Calculated properties

BaHfKNbO6 (F-43m, cubic) | r²SCAN | atomic volume: 13.6 Å³ per atom
CuInAsCl (R3m) | PBE+D3(BJ) | atomic volume: 25.1 Å³ per atom
ordered Sn0.125Si0.875 (R3, rhombohedral) | GFN1-xTB (tight binding) | atomic volume: 20.5 Å³ per atom
Cu7InO4 (P2/m, monoclinic), [001] axis strained uniaxially by -3% | PBE | atomic volume: 14.7 Å³ per atom
Al5Mo (R-3c, rhombohedral) | PBE | atomic volume: 15.5 Å³ per atom [measured: volume = 15.47 Å³/atom (diffraction)]
InN, [0001] axis strained uniaxially by +2.4% | WC | atomic volume: 16.1 Å³ per atom [measured: unstrained InN (P63mc): volume = 15.39 Å³/atom (diffraction)]
B2CoFe (Pmn21, orthorhombic), ε_biax = +2% in the (001) plane | PET-OMat-S (machine-learned potential) | atomic volume: 8.1 Å³ per atom
NaCl-type CdS, ε_biax = +3% in the (001) plane | MACE-MPA-0 (machine-learned potential) | atomic volume: 21.6 Å³ per atom [measured: unstrained CdS (F-43m): volume = 24.81 Å³/atom (diffraction)]